GaMnFe2 (Fm-3m, cubic)
functional: PBEsol
spin moment of iron: 0.00 Bohr magnetons
spin moment of manganese: 2.19 Bohr magnetons

Fe2As (diiron arsenide) (P4/nmm, tetragonal)
functional: PBE+D3
spin moment of iron: 2.03 Bohr magnetons
experimental value: ordered moment = 1.28 μB (Cu2Sb type, for Fe, site M(I))

neodymium orthoferrite perovskite
functional: LAK
remark: 4f moments left out
spin moment of iron: 3.90 Bohr magnetons
experimental value: ordered moment = 4.57 μB (for Fe, 43 K, neutron powder diffraction)

RbFeMo2O8 (rubidium iron molybdate) (P-3m1, trigonal)
functional: PBE+U
spin moment of iron: 3.97 Bohr magnetons
experimental value: RbFeMo2O8 (P-3): ordered moment = 3.9 μB (for Fe)